First-principles data

MACE-MPA-0 (machine-learned potential) gives 1T-TiTe2 (P-3m1) a volume per atom of 27.9 Å³/atom. In the lab, it shows a volume of 26.76 Å³/atom (diffraction).
rSCAN gives CoFeGeSi (P21, No. 4) (remark: doubtful) a density of states within about 0.2 eV of the Fermi energy of 0.256 states/eV per atom and a spin polarisation in the vicinity of the Fermi level of -30.97 %.
DFT (LDA) predicts that NbO6SnSr2 (P4/mmm, No. 123) has a density of states within about 0.2 eV of the Fermi energy of 0.314 states/eV per atom.
DFT (PBE) gives BBrN2Sr2 (R-3m, No. 166) an electron band mass of 0.38 m0.
DFT (LDA) gives a free-standing 2D crystal of GaHgSSe (strained -1% along both in-plane axes) (remark: doubtful) a workfunction of 5.93 eV.
MS2 predicts that GaInP2 (Amm2, No. 38) (remark: doubtful: it includes the strain energy of another functional's geometry) has a heat of formation of -0.30 eV per atom.
CHGNet 0.3.0 (machine-learned potential) gives BMgNaO3 (C2/c, No. 15) (uniaxial [100] strain of -1%) a strain energy of 0.411 meV/atom and a σ_uniaxial (tensile > 0) of -1.320 GPa.
DFT (r2SCAN) gives Ca6Cr3O12Rh (R-3, No. 148) a net spin moment of 0.14 μ_B/atom.
SevenNet-0 (machine-learned potential) predicts that Mg4S5Se3Zn4 (R3m, No. 160) (under biaxial strain of -3% in the (0001) plane) has a strain energy of 14.51 meV/atom and a mean in-plane stress (negative in compression) of -3.484 GPa.
DFT (PBE) predicts that Hf3O8Zr (P-42m, No. 111) (uniaxial [001] strain of -2%) has a strain energy of 4.052 meV/atom and a σ_uniaxial (tensile > 0) of -5.816 GPa.
DFT (PBEsol) gives Ni2Cu3Al3 (P4mm) (at 10 GPa) a cell length a of 2.991 Å, a unit-cell parameter c of 10.31 Å, a density of 6.999 g cm⁻³, an average nearest-neighbor distance of 2.420 Å, a minimum distance from Al to its nearest neighbors of 2.364 Å and a distance from Al to its farthest first-shell neighbor of 2.991 Å.
DFT (PBE) predicts that Hf2O8SiZr (Cm, No. 8) (pressurized to 7.5 GPa) has a volume per atom of 11.8 Å³/atom.